Computed values

At the SevenNet-0 (machine-learned potential) level, ordered Mg0.25Hg0.25Zn0.5Te0.75Se0.25 (Cm, No. 8) shows a compression modulus of 41 GPa.

At the Tersoff (force field) level, β-cristobalite SiO2 (I-42d, No. 122) (shear strain of +3% between the [110] and [001] directions) (remark: without LO-TO splitting) shows a highest-frequency Γ mode without LO–TO splitting of 1233 cm-1. In the lab, unstrained SiO2 (P42/mnm) shows a highest zone-centre phonon of 966.2 cm⁻¹ (Raman).

At the HISS level, TiS2 (P42/mnm, No. 136) (under an applied pressure of 6 GPa) (remark: without LO-TO splitting) shows a highest-frequency Γ mode without LO–TO splitting of 460 cm-1.

At the HSE06 level, Mg3S2Se (R3m, No. 160) shows a theoretical energy gap of 3.83 eV.

According to vdW-DF2, anticotunnite Li2O has an atomic volume of 8.3 Å³/atom. Experiment gives Li2O (Fm-3m) a volume of 8.19 Å³/atom (diffraction).

At the DD-RSH-CAM level, Cs6OTe2 (P-3m1, No. 164) shows a theoretical minimum direct energy gap of 3.493 eV.

At the HISS level, Ba2ZnF6 (P-3m1, No. 164) (+1.5% [0001] uniaxial strain, lateral dimensions fixed) shows a theoretical energy gap of 9.34 eV.

At the PET-OMat-S (machine-learned potential) level, PbSnSSe (P2/m, No. 10) shows a formation energy of -0.48 eV per atom.

At the HSE06 level, CaSiO2S (P4mm, No. 99) shows a theoretical energy gap of 2.45 eV.

According to GAM, Pt2Pd2Ag (C2/m) has an atomic volume of 16.4 Å³/atom.

At the HSE06 level, YTiAl (P4/nmm) (on the lattice of YHfAl) shows a theoretical energy gap of 0.00 eV.

At the WC level, ordered SrMgSi0.5Ge0.5 (P4mm, No. 99) shows a DOS near E_F (about ±0.2 eV) of 0.098 states/eV per atom.